Simulation summary

MACE-MPA-0 (machine-learned potential) gives Ba2RuNbO6 (space group Fm-3m) an incompressibility of 157 GPa. PW91 gives a two-dimensional crystal of CdSn3O4 an E_form of -1.2 eV per atom. PET-OMat-S (machine-learned potential) predicts that rhombohedral RuIrSi4 (space group R-3m, no. 166) has a lowest optical-branch frequency at the BZ center (negative for an imaginary mode) of 73.14 cm^-1. PBEsol gives orthorhombic BC2P (space group Pmm2, no. 25) an incompressibility of 262 GPa. PW91 predicts that a two-dimensional crystal of VS2 (isotropic in-plane strain of -2.4%) (remark: doubtful) has a net magnetic moment μ of 0.0 μ_B/atom. MACE-MPA-0 (machine-learned potential) predicts that cubic NiCdCuAl (space group F-43m, no. 216) (remark: without LO-TO splitting) has a top zone-centre optical mode of 258 cm^-1. MACE-MPA-0 (machine-learned potential) predicts that tetragonal CrFeNi2 (space group P4mm, no. 99) has an incompressibility of 188 GPa. GW (G0W0 from PBE) gives CaHfO2Se (space group Amm2) (at 10 GPa) a calculated VBM–CBM gap of 3.3 eV. PBEsol predicts that monoclinic TiNb2MoC2 (space group Cm, no. 8) has a density of states within about 0.2 eV of the Fermi energy of 0.514 states/eV per atom. PBE predicts that tetragonal Pt5InSi (space group P4/mmm, no. 123) has a volume per atom of 16 Å^3/atom. HSE06@PBE gives trigonal Sn3SiGe5C9 (space group P31m, no. 157) (-2% biaxial strain parallel to (0001)) a calculated E_g (direct) of 2.706 eV. PBEsol gives trigonal LiCdCoF6 (space group P-31c, no. 163) (spin-restricted) a ΔE vs. the FM-initialized calculation of -245.1 meV per Co atom. HSE03 gives a two-dimensional crystal of Sn4Se3STe4 (isotropic in-plane strain of +1%) (remark: doubtful: the step to a band edge, which was taken from another method's bands, may not hold here) a calculated VBM–CBM gap of 0.0 eV. PBE0 predicts that alpha-GdB3O6 has a largest atomic spin magnetic moment of 6.848 μB. PET-OMat-S (machine-learned potential) predicts that PbAs2CSe5 (space group P3m1) (remark: doubtful: it includes the strain energy of another functional's geometry) has an E_form of 0.4 eV per atom. r2SCAN+D3(BJ) gives Ga3P2As (space group P3m1) an E_form of -0.5 eV per atom. PBEsol gives cubic BaSeO4 (space group F-43m, no. 216) an electron band mass of 0.43 m0. LDA predicts that tetragonal Pt4AgLiIn2 (space group P4/mmm, no. 123) (fixed Pt4AgCuIn2 cell) has a calculated VBM–CBM gap of 0.0 eV. r2SCAN predicts that triclinic Sc8InGaAl2N12 (space group P-1, no. 2) (-3% biaxial strain parallel to (001)) has an energy difference ΔE with respect to the unstrained lattice of 34.02 meV atom⁻¹ and a half-trace of the in-plane stress tensor (compression negative) of -17.65 GPa. PBE gives orthorhombic Ag2CuSn (space group Pmn2_1, no. 31) (+2.25% shear deformation between [001] and [100]) a density of states within about 0.2 eV of the Fermi energy of 0.274 states/eV per atom, an energy difference ΔE with respect to the unstrained lattice of 0.900 meV atom⁻¹ and a shear component of the stress tensor of 0.732 GPa. rVV10 gives rhombohedral PbSiP2 (space group R3m, no. 160) (under 4 GPa) a lattice constant a of 3.699 Å, a c lattice constant of 24.43 Å, a mass density of 5.115 g/cm³, an average nearest-neighbor distance of 2.345 Å, a shortest Si–X distance (X in the first shell) of 2.198 Å and a longest Si bond length in the first coordination shell of 2.334 Å. HSE06 gives orthorhombic Hf2WVO8 (space group Cmmm, no. 65) a largest atomic spin magnetic moment of 2.340 μB. PET-MAD-S 1.6 (machine-learned potential) predicts that Mg2HgZnO4 (space group P4mm) (+2.4% shear strain between [110] and [001]) has an energy difference ΔE with respect to the unstrained lattice of 0.864 meV atom⁻¹ and a shear component of the stress tensor of 0.985 GPa. PBE predicts that tetragonal Ba2Bi (space group I4/mmm, no. 139) has a volume per atom of 46 Å^3/atom. rigid-ion Morse (force field) gives cubic MgZnAl4O8 (space group F-43m, no. 216) a volume per atom of 9 Å^3/atom. revTPSS predicts that tetragonal Hf5CN4 (space group I4/m, no. 87) (fixed Ti5CN4 cell) has a calculated VBM–CBM gap of 0.0 eV. PET-OMat-S (machine-learned potential) gives monoclinic In4Ga3P6As (space group Cm, no. 8) a lowest optical-branch frequency at the BZ center (negative for an imaginary mode) of 57.30 cm^-1. r2SCAN predicts that monoclinic Sn2TiGeS4Se4 (space group C2, no. 5) has a lattice constant a of 8.330 Å, a lattice parameter b of 10.01 Å, a c lattice constant of 8.233 Å, a mass density of 3.881 g/cm³, an average nearest-neighbor distance of 2.323 Å and a lattice parameter β (conventional cell) of 91.37 degrees. PBEsol gives Rb3NbO8 (space group I-42m) (remark: without LO-TO splitting) a top zone-centre optical mode of 913 cm^-1. Experimentally, it has a highest zone-centre phonon of 838 cm⁻¹ (powder, Raman). PET-MAD-S 1.6 (machine-learned potential) gives hexagonal Ti4AlC2Sb (space group P-6m2, no. 187) (remark: without LO-TO splitting) a top zone-centre optical mode of 604 cm^-1. PBEsol gives alpha-quartz GeO2 (space group P3221) (at 4.5 GPa) a volume per atom of 12 Å^3/atom. As measured, GeO2 (P3221) at ambient pressure has a volume of 13.53 Å³/atom (diffraction). MACE-MPA-0 (machine-learned potential) gives HfNbO4 (space group Pc) a Voigt–Reuss–Hill shear modulus of 68.52 GPa, a Hill-averaged Young's modulus of 184.5 GPa, a ν (Hill average) of 0.346, an aggregate compressional wave velocity V_P of 6.009 km s⁻¹, a polycrystalline transverse sound velocity of 2.915 km s⁻¹ and an elastic Debye temperature θ_D of 431.9 K.